Simulation summary

crystal; symmetry; system; theory; remark; result; measured
rutile HfO2; -; +1.5% isotropic strain within the (001) plane; GGA-PBE; -; "cell parameter a 4.949 Å; unit-cell parameter c 3.212 Å; ρ 8.886 g/cm3; nearest-neighbor distance averaged over all atoms 2.106 Å; shortest O–neighbor distance in the first coordination shell 2.106 Å; first-shell O bond distance (max.) 2.136 Å"; unstrained HfO2 (phase not stated): density = 10.2 g/cm³
Ga2PAs; P-4m2; +0.5% biaxial strain in the (100) plane; r²SCAN; -; "strain energy Es 0.595 meV per atom; mean in-plane normal stress in the tension-positive convention 0.883 GPa"; -
ordered Ge0.75Si0.25O2; P2/m; -1.6% strain applied along the [001] axis; rigid-ion Morse (force field); -; average volume per atom 9.1 Å³ per atom; -
HfSn3O8; Amm2; -; GGA-PBEsol; -; formation energy per atom -2.13 eV/atom; -
NaNdBiI; P4/mmm; -; GGA-PBE; doubtful: the run may have ended in a false, metastable or unconverged electronic or spin state; "ρ 5.927 g/cm3; nearest-neighbor distance averaged over all atoms 3.257 Å; cell parameter a 4.607 Å; unit-cell parameter c 6.642 Å; average distance from the Nd site to its 6 nearest neighbors 3.279 Å"; -
ordered Cd0.8Hg0.2Se; P63mc; -; r²SCAN; -; "mh* (harmonic average over directions) 0.278 m₀; E − E(P3m1 order, 20% unlike pairs) 0.075 meV per atom"; -
YSc5GaN7; Cm; -; GGA-PBEsol; -; "shortest Ga–neighbor distance in the first coordination shell 2.091 Å; first-shell Ga bond distance (max.) 2.195 Å"; -
ordered Si0.5Ge0.5; P3m1; +1.6% isotropic strain within the (0001) plane; GGA-PBE; -; theoretical minimum direct band gap 0.172 eV; -
MgScYO4; Aem2; at 12 GPa; r²SCAN; -; effective mass of electrons 1.15 m₀; -
PbSiGe2; P-4m2; -; SCAN; doubtful; DOS near EF (about ±0.2 eV) 0.067 states/eV per atom; -
MgZnO2; R-3m; -; LDA (VWN); doubtful: it includes the strain energy of another functional's geometry; energy difference ΔE relative to Cmmm (form 1) -47.51 meV per atom; -
YRu3GaBi; P-6m2; -; SevenNet-l3i5 (machine-learned potential); -; lowest ω_opt(Γ) (< 0 if imaginary) -48.36 cm^-1; -
CoS2; Pa-3; spin-restricted; GGA-PBEsol; doubtful; nearest-neighbor distance averaged over all atoms 2.232 Å; -
ZrO2; P42/nmc; under 7.5 GPa; PET-OMat-S+D3(BJ) (machine-learned potential); -; average volume per atom 10.9 Å³ per atom; ZrO2 (P42/nmc) at ambient pressure: volume = 11.13 Å³/atom (diffraction)
Co7Pd3; P3m1; -; MEAM (force field); -; single-crystal elastic constant C44 101.9 GPa; -
hexagonal CdTe; -; +1% isotropic strain within the (0001) plane; revPBE; -; average volume per atom 38.2 Å³ per atom; unstrained CdTe (F-43m): volume = 34.01 Å³/atom (diffraction)